Computed values

| Crystal | Symmetry | System | Method | Remark | Result | experimental value |
|---|---|---|---|---|---|---|
| Zr₃TaC₂N₂ | R-3m | (11-20) surface, 6.4 Å thick | r2SCAN | - | vacuum work function 3.25 eV | - |
| TlMnSbI₆ | P312 | - | r2SCAN | - | magnetic moment 0.56 Bohr magnetons per atom | - |
| Cu₆Zn₅Ge | P2/m | - | r2SCAN | - | near-Fermi-level density of states (DOS, window half-width ≈ 0.4 eV) 0.239 states/eV per atom | - |
| W₄Mo₂C₃ | Cm | neutral antisite Mo on the W sublattice (MoW) (site 3 of 3), 27-atom supercell, elemental reference states | r2SCAN | - | formation energy -0.17 eV | - |
| LiAuP₂ | Cc | neutral Au vacancy (VAu), 32-atom supercell, elemental reference states | r2SCAN | doubtful: it includes the strain energy of another functional's geometry | formation energy 1.51 eV | - |
| Hf2WIrO8 | Cmm2 | (010) surface, 10.2 Å film | r2SCAN | - | near-Fermi-level density of states (DOS, window half-width ≈ 0.2 eV) 0.183 states/eV per atom | - |
| TaFe₂Pt | I-4m2 | (100) surface, 7.4 Å thick | r2SCAN | - | theoretical E_gap 0.00 eV | - |
| WMoC | Pca2₁ | (100) surface, 12.1 Å thick | r2SCAN | - | mean nearest-neighbour (NN) spacing 2.081 Å; film thickness t from the outermost nuclear positions 10.74 Å; minimum distance between any two atoms 2.024 Å | - |
| La₃Fe₂Sn₇ | P2/m | Ca-for-La substitution (CaLa) (next to 4 Fe and 10 Sn), 1 of 6 replaced | PET-OMat-S (machine-learned potential) | - | ΔE_sub 0.71 eV | - |
| ordered CdS₀.₄Te₀.₆ | Imm2 | - | PET-OMat-S+D3(BJ) (machine-learned potential) | - | wavenumber of the lowest-lying optical phonon at the Brillouin zone centre (negative if imaginary) 24.69 cm^-1 | - |
| In2Ga3N3As2 | Cm | (010) surface, 7.2 Å film | PBEsol | - | EA 4.29 eV | - |
| HfMoN2 | P-6m2 | (11-20) surface, 7.3 Å film | r2SCAN | - | mean nearest-neighbour (NN) spacing 2.114 Å; film thickness t from the outermost nuclear positions 6.043 Å; minimum distance between any two atoms 2.012 Å | - |
| SnS | I4/m | (100) surface, 11.1 Å film | HISS | - | E_vac − E_VBM 5.76 eV | SnS (Pnma): ionisation energy 4.71 eV (single crystal, (100) face, XPS valence band edge and secondary electron cutoff) |
| TaCrN | P31m | (10-10) surface, 17.5 Å thick | r²SCAN+rVV10 | - | theoretical E_gap 0.00 eV | - |
| Mg2MnAu9 | P4/mmm | neutral Mg-on-Au antisite (site 1 of 4), 24-atom cell | HSE06 | - | spin polarisation in the vicinity of the Fermi level -11.56 %; total spin magnetic moment of the cell 9.567 μ_B; largest atomic spin magnetic moment 4.588 μ_B | - |
| WNiIrCo | Ama2 | - | PBEsol | - | theoretical density 16.41 g/cm3; mean nearest-neighbour (NN) spacing 2.541 Å; a 4.211 Å; lattice constant b 9.053 Å; lattice parameter c 5.241 Å; Ir–neighbour distance averaged over the 12 closest atoms 2.615 Å | - |